{"compound": "PCl3", "space_group": "P-1", "method": "HSE06+D3(BJ)", "lowest optical phonon at the zone centre (negative if imaginary) [cm⁻¹]": 28.28}
{"compound": "InGa2Al2As5", "space_group": "I-4m2", "method": "SevenNet-0 (machine-learned potential)", "elastic constant C44 [GPa]": 29.26, "Poisson's ratio (Hill average)": 0.302, "Vickers hardness (empirical estimate) [GPa]": 3.868, "longitudinal speed of sound in a polycrystal [km/s]": 4.442, "transverse speed of sound in a polycrystal [km/s]": 2.364, "elastic Debye temperature [K]": 269.9}
{"compound": "CuIn2", "space_group": "P4/mmm", "method": "PET-OMat-S (machine-learned potential)", "volume [Å³/atom]": 22.0}
{"compound": "AgAuC2N2S2", "space_group": "Pmn2_1", "method": "GGA-PBEsol", "mean electronic relative permittivity": 4.750, "long-wavelength refractive index (mean over directions)": 2.179}
{"compound": "MoHgInF6", "space_group": "P312", "system": "on the lattice of MoZnInF6", "method": "r²SCAN", "net magnetic moment [μB/atom]": 0.33}
{"compound": "ZrTi2Se6", "space_group": "R-3", "method": "DFT-LDA", "remark": "doubtful: it includes the strain energy of another functional's geometry", "formation energy [eV/atom]": -1.19}
{"compound": "TaFePtPd", "space_group": "I-4m2", "system": "(001) plane strained biaxially by -1%", "method": "GGA-PBEsol", "remark": "without LO-TO splitting", "highest zone-center phonon frequency [cm-1]": 184}
{"compound": "RbCd5", "space_group": "P6/mmm", "method": "PET-MAD-S 1.6 (machine-learned potential)", "volume [Å³/atom]": 26.9}
{"compound": "TiVAl2", "space_group": "I4/mmm", "method": "PET-MAD-S 1.6 (machine-learned potential)", "remark": "without LO-TO splitting", "highest zone-center phonon frequency [cm-1]": 338}
{"compound": "CaZnO2", "space_group": "P3_121", "method": "r2SCAN+D3(BJ)", "mean electron effective mass [m_e]": 0.40}
{"compound": "Ta2Al", "space_group": "P6_3/mmc", "method": "r²SCAN", "remark": "without LO-TO splitting", "highest zone-center phonon frequency [cm-1]": 362}
{"compound": "Sc3MnIn2", "space_group": "P4/mmm", "method": "PBEsol+SOC", "remark": "doubtful: the run may have ended in a false, metastable or unconverged electronic or spin state", "net magnetic moment [μB/atom]": 0.07}
{"compound": "CrNb2CN2", "space_group": "Immm", "method": "DFT-LDA", "density of states within about 0.4 eV of the Fermi level [states/eV per atom]": 0.491, "largest spin moment on one atom [μB]": 2.094}
{"compound": "epsilon-CoSi", "method": "r²SCAN", "longitudinal speed of sound in a polycrystal [km/s]": 7.840, "transverse speed of sound in a polycrystal [km/s]": 4.404, "elastic Debye temperature [K]": 665.8, "experiment": "Debye temperature = 510 K (calorimetric)"}
{"compound": "GaAl2As2Sb", "space_group": "Imm2", "method": "r²SCAN", "lowest optical phonon at the zone centre (negative if imaginary) [cm⁻¹]": 78.49, "mean lattice thermal conductivity at 300 K [W/(m K)]": 35.16, "mean lattice thermal conductivity at 300 K with a single isotope of each element [W/(m K)]": 35.77}
{"compound": "La2Al3Ga", "space_group": "Pmm2", "system": "in the La2Al3Si lattice", "method": "r²SCAN", "remark": "doubtful", "density of states within about 0.2 eV of the Fermi level [states/eV per atom]": 0.560}
{"compound": "CaHfN2", "space_group": "I-42d", "method": "GGA-PBEsol", "elastic constant C13 [GPa]": 99.32, "elastic constant C33 [GPa]": 77.61, "elastic constant C44 [GPa]": 62.76, "Poisson's ratio (Hill average)": 0.355, "longitudinal speed of sound in a polycrystal [km/s]": 4.338, "transverse speed of sound in a polycrystal [km/s]": 2.058}
{"compound": "Fe2Pt3Co", "space_group": "C2/m", "method": "r2SCAN+rVV10", "density of states within about 0.2 eV of the Fermi level [states/eV per atom]": 0.401, "spin polarisation near the Fermi level [%]": -36.80, "largest spin moment on one atom [μB]": 3.394}
{"compound": "Hf2NbRh6Zn3", "space_group": "Immm", "system": "-1.5% [010] uniaxial strain", "method": "GGA-PBEsol", "volume [Å³/atom]": 14.7}
{"compound": "monoclinic HfO2", "space_group": "P21/c", "system": "-3.6% uniaxial strain along [100]", "method": "GGA-PBEsol", "energy relative to the unstrained cell [meV/atom]": 10.38, "uniaxial stress, positive in tension [GPa]": -7.571}
{"compound": "EuCoGe3", "space_group": "I4mm", "method": "PBEsol+U+SOC", "net magnetic moment [μB/atom]": 1.37}
{"compound": "Li4ZrS4", "space_group": "I-42m", "method": "r²SCAN", "formation energy [eV/atom]": -1.54}
{"compound": "Mo2B", "space_group": "P-31m", "method": "DFT-LDA", "volume [Å³/atom]": 12.7, "experiment": "Mo2B (I4/mcm): volume = 12.15 Å³/atom (diffraction)"}
{"compound": "HgTl", "space_group": "Pm-3m", "method": "GGA-PBEsol", "remark": "without LO-TO splitting", "highest zone-center phonon frequency [cm-1]": 63}